| Crystal | Space group | System | Functional | Remark | Result | experimental value |
|---|---|---|---|---|---|---|
| EuMnO₃ | Pnma | - | r2SCANh | - | E_f -2.69 eV/atom | - |
| AuCu3-type LuPt₃ | - | - | r2SCANh | - | atomic volume 16.5 Å³/atom | volume = 16.33 Å³/atom (diffraction) |
| MnBr₂ | P-3m1 | at the r2SCAN+U+rVV10 geometry | RPA | from α-Mn | E_f -1.32 eV/atom | formation enthalpy = -387.4 kJ/mol (single crystal, 298 K) |
| zinc-blende CdTe | F-43m | - | r2SCAN-L | - | unit-cell edge length a 6.574 Å | a = 6.482 Å (zincblende, 298 K) |
| Heusler Ni₂TiGa | Fm-3m | - | r2SCANh | - | unit-cell edge length a 5.818 Å | a = 5.88 Å (diffraction) |
| calcite-type MnCO₃ | - | - | revPBE+D3 | D3 may have made this false | isotropic modulus of rigidity 43.5 GPa; Young's modulus of a randomly oriented polycrystal 114 GPa; aggregate Poisson's ratio 0.309; elastic stiffness c11 198 GPa; elastic stiffness c12 84.5 GPa; elastic stiffness c13 65.1 GPa | C11 = 224 GPa (Brillouin scattering), C12 = 93 GPa (Brillouin scattering), C13 = 76 GPa (Brillouin scattering) |
| monoclinic Bi₃FeMo₂O₁₂ | - | - | revPBE | - | high-frequency dielectric constant 5.78 | - |
| cubic spinel Ge₃N₄ | - | - | optB88-vdW | - | elastic stiffness c33 348 GPa; elastic stiffness c44 215 GPa; elastic stiffness c66 215 GPa | - |
| chalcopyrite CuGaS₂ | - | - | vdW-DF-cx | - | bulk elastic modulus 84 GPa | bulk modulus = 94 GPa (chalcopyrite) |
| KInSe₂ | C2/c | - | PBE0 | - | unit-cell edge length a 11.566 Å; unit-cell parameter b 11.576 Å; c-axis length 15.781 Å; crystallographic angle β 99.68 degrees | - |
| CaC2-type BaC₂ | - | - | B3LYP | - | computed Eg^dir 4.00 eV | - |
| SmPO4 | P21/c | - | r2SCAN+D3 | 4f levels left out | computed band gap 6.47 eV | - |